First-principles data

We ran MS-B86bl on YZn2Al (R-3m, #166) (lattice parameters set to YPd2Al values) and found that its theoretical band gap is 0.0 eV.

We ran MACE-MPA-0 (machine-learned potential) on V3PtN (Pmmm, #47) and found that its bulk modulus is 194 GPa.

When Ti3CN2 (Immm, #71) is calculated with GGA-PBEsol (remark: without LO-TO splitting), the highest zone-center phonon frequency is 662 cm⁻¹.

We ran r²SCAN on WIr (Cmmm, #65) and found that its volume is 15 Å³ per atom. When WIr (Pmma) is measured, the volume is 14.78 Å³/atom (diffraction).

When Sc6CuAuIn4 (I4/mmm, #139) is calculated with PET-OMat-S (machine-learned potential), the formation energy is -0.5 eV per atom.

We ran BLYP on InNiSn (F-43m, #216) and found that its volume is 22 Å³ per atom.

When HfVSi2O7 (C2) (at 3 GPa) is calculated with r²SCAN, the net magnetic moment is 0.3 μB per atom.

We ran GGA-PBEsol on SrMgZnGa2 (I-4m2, #119) (P = 1 GPa) and found that its volume is 21 Å³ per atom.

When Al2GeSe (I-42d, #122) (+3% (001) biaxial strain) is calculated with GGA-PBEsol (remark: doubtful), the static dielectric constant is 15.

We ran r²SCAN on HfRuIrGa (F-43m, #216) and found that its bulk modulus is 234 GPa.

When BaCaHg2Al2 (P-3m1) is calculated with SCAN, the formation energy is -0.6 eV per atom.

When CsRb3Pd2H8 (P-4, #81) is calculated with r²SCAN, the formation energy is -0.3 eV per atom.

We ran PBEsol+SOC on YZn3Ni2 (Cmmm, #65) and found that its theoretical band gap is 0.0 eV.

We ran GGA-PBEsol on Y2C3N6 (C2/m) and found that its formation energy is -0.8 eV per atom.

We ran r²SCAN on AlB3SbAs3 (Pm, #6) (remark: without LO-TO splitting) and found that its highest zone-center phonon frequency is 653 cm⁻¹.

When TaAu5 (C2/m, #12) (P = 9 GPa) is calculated with GGA-PBEsol, the density of states within about 0.2 eV of the Fermi level is 0.437 states/eV per atom.